DFT results

crystal & space group & case & experiment & method & static dielectric constant κ \\
\hline
CsK$_2$NbO$_4$ & I$\bar{4}$, No. 82 & - & - & GGA-PBEsol & 6 \\
NaLa2TaO6 & P21/c & -1.6% biaxial strain in the (010) plane & - & GGA-PBEsol & 26 \\
CaO$_{12}$Pb$_2$Sn$_2$Sr$_3$ & P1, No. 1 & - & - & r²SCAN & 19 \\
rock-salt BaO & Fm$\bar{3}$m, No. 225 & - & static permittivity = 34 (dielectric measurement up to radio frequencies) & GGA-PBEsol & 110 \\